DFT results

Calculations on SiPt (I-4m2) with LDA yield a N(E) within ~0.2 eV of EF of 0.463 states/eV per atom and an average electron speed at the Fermi level of 7.497 10⁵ m/s.
With PBE, we obtain for orthorhombic NiSi (Pnma) (pressurized to 10 GPa) a N(E) within ~0.2 eV of EF of 0.255 states/eV per atom.
With optB88-vdW, we obtain for Sn₄AgAuPd₄ (Pm) (under +3% shear between [100] and [010]) a N(E) within ~0.2 eV of EF of 0.342 states/eV per atom.
With PBE+D3(BJ)-ATM, we obtain for SiC (I4̄m2) ((001)-plane biaxial strain: +2%) a N(E) within ~0.2 eV of EF of 0.249 states/eV per atom and a mean in-plane stress σ∥ (positive = tensile) of 3.293 GPa.
Calculations on CdI2-type PdTe₂ with PBE yield a N(E) within ~0.2 eV of EF of 0.510 states/eV per atom.
Calculations on Zn₂Mg₆CN (P4/mmm) ((100)-plane biaxial strain: -0.8%) with r2SCAN yield a N(E) within ~0.2 eV of EF of 0.319 states/eV per atom.
With PBEsol, we obtain for Ti₃HfSi₃Ge (Pm) ((010)-plane biaxial strain: +1.6%) a N(E) within ~0.2 eV of EF of 0.319 states/eV per atom, a strain-induced change in total energy of 5.968 meV/atom and a mean in-plane stress σ∥ (positive = tensile) of 4.074 GPa.
Calculations on WAs (I4₁md) with LDA yield a N(E) within ~0.2 eV of EF of 0.628 states/eV per atom and an average electron speed at the Fermi level of 4.128 10⁵ m/s.
Calculations on NbMoCo4 (F-43m) with PW91 yield a N(E) within ~0.2 eV of EF of 1.797 states/eV per atom.
Experiment gives NiSi2 (Fm-3m) at ambient pressure a plasma energy of 4.6 eV (Drude fit to optical constants). With PBE, we obtain for CaF2-type NiSi₂ (pressurized to 8 GPa) a N(E) within ~0.2 eV of EF of 0.293 states/eV per atom, an average electron speed at the Fermi level of 6.563 10⁵ m/s, an unscreened plasma energy averaged over polarisation directions of 5.527 eV and a directionally averaged resistivity–mean free path product of 12.91 10⁻¹⁶ Ω m².
With LDA, we obtain for Mg₃SiSe (P3m1) a N(E) within ~0.2 eV of EF of 0.089 states/eV per atom.
With PBE, we obtain for AgMn (Pm3̄m) (remark: not the ground state) a N(E) within ~0.2 eV of EF of 0.559 states/eV per atom, an average electron speed at the Fermi level of 6.682 10⁵ m/s, a spin polarization ratio near the Fermi energy of -41.26 % and a largest local magnetic moment (spin contribution) of 4.408 Bohr magnetons.
With PBE+D3, we obtain for a sheet of CuTe (remark: doubtful) a N(E) within ~0.2 eV of EF of 0.319 states/eV per atom.
Experiment gives unstrained AlFe (Pm-3m) an ordered moment of 0 μB (for Fe). With PBE, we obtain for CsCl-type AlFe ((001)-plane biaxial strain: +0.8%) a N(E) within ~0.2 eV of EF of 1.125 states/eV per atom, an average electron speed at the Fermi level of 3.028 10⁵ m/s, a spin polarization ratio near the Fermi energy of -75.58 %, a largest local magnetic moment (spin contribution) of 0.753 Bohr magnetons, a strain-induced change in total energy of 1.211 meV/atom and a mean in-plane stress σ∥ (positive = tensile) of 1.963 GPa.
Calculations on LiYSi (P6̄2m) with rSCAN (remark: doubtful) yield a N(E) within ~0.2 eV of EF of 0.082 states/eV per atom.
Calculations on Ge₃Sn (P4̄m2) ((100)-plane biaxial strain: -1%) with rSCAN yield a N(E) within ~0.2 eV of EF of 0.028 states/eV per atom, a strain-induced change in total energy of 2.214 meV/atom and a mean in-plane stress σ∥ (positive = tensile) of -1.393 GPa.
With PBE, we obtain for Zr₄C₃N (R3̄m) a N(E) within ~0.2 eV of EF of 0.167 states/eV per atom.
Calculations on Zr₂MoN₃ (P3̄m1) with r2SCAN yield a N(E) within ~0.2 eV of EF of 0.471 states/eV per atom.
With vdW-DF-cx, we obtain for Fe₃CrO₆ (R3) a N(E) within ~0.2 eV of EF of 0.629 states/eV per atom, a spin polarization ratio near the Fermi energy of -7.88 % and a largest local magnetic moment (spin contribution) of 3.615 Bohr magnetons.
Calculations on SnSi₄C₃Ge₂ (R3m) (pressurized to 4.5 GPa) with PBE yield a N(E) within ~0.2 eV of EF of 0.157 states/eV per atom.
Calculations on In₃Lu (Pm3̄m) with SCAN yield a N(E) within ~0.2 eV of EF of 0.399 states/eV per atom.
Calculations on SnSi3C2Ge2 (Pm) (+3% shear strain between [001] and [010]) with PBE yield a N(E) within ~0.2 eV of EF of 0.258 states/eV per atom, a strain-induced change in total energy of 1.728 meV/atom and a τ of 1.176 GPa.
Calculations on PdS (Fm3̄m) with PBE yield a N(E) within ~0.2 eV of EF of 0.582 states/eV per atom, an average electron speed at the Fermi level of 8.631 10⁵ m/s, a GH of 32.00 GPa, a Young's modulus (Voigt–Reuss–Hill average) of 88.45 GPa, a total energy with respect to the P42/m structure of 218.9 meV/atom and a Voigt-Reuss-Hill Poisson ratio ν_VRH of 0.382.
When unstrained MnSi (B20, P213) is measured, the ordered moment is 0.4 μB (for Mn, approximate, low-temperature helical phase). With PBE, we obtain for B20 MnSi ((001)-plane biaxial strain: -1.5%) a N(E) within ~0.2 eV of EF of 0.624 states/eV per atom, a spin polarization ratio near the Fermi energy of -48.21 %, a largest local magnetic moment (spin contribution) of 0.990 Bohr magnetons and a mean in-plane stress σ∥ (positive = tensile) of -6.992 GPa.
With PBE, we obtain for Mn₂PCl (P3m1) (ferromagnetic) a N(E) within ~0.2 eV of EF of 0.736 states/eV per atom, an average electron speed at the Fermi level of 1.711 10⁵ m/s, a spin polarization ratio near the Fermi energy of -51.53 % and a largest local magnetic moment (spin contribution) of 3.556 Bohr magnetons.
Calculations on TiZrSiGe (Pmm2) with PBE yield a N(E) within ~0.2 eV of EF of 0.436 states/eV per atom.
Calculations on PbGa2H2 (P-3m1) with PBEsol yield a N(E) within ~0.2 eV of EF of 0.141 states/eV per atom.
Calculations on Ni₆CoFe (P4/mmm) with PW91 yield a N(E) within ~0.2 eV of EF of 1.244 states/eV per atom, a spin polarization ratio near the Fermi energy of -75.79 % and a largest local magnetic moment (spin contribution) of 2.909 Bohr magnetons.
Calculations on W₃Hf₂N₅ (R3̄m) with r2SCAN (remark: doubtful) yield a N(E) within ~0.2 eV of EF of 0.473 states/eV per atom.
With LDA, we obtain for NbPF (P6̄m2) (remark: doubtful) a N(E) within ~0.2 eV of EF of 0.436 states/eV per atom.
Calculations on TiZrSi₄ (F222) (+3% strain applied along the [001] axis) with PBE yield a N(E) within ~0.2 eV of EF of 0.370 states/eV per atom.
With SCAN, we obtain for Ti₄H₅ (P4̄2m) ((001)-plane biaxial strain: +3%) a N(E) within ~0.2 eV of EF of 0.567 states/eV per atom.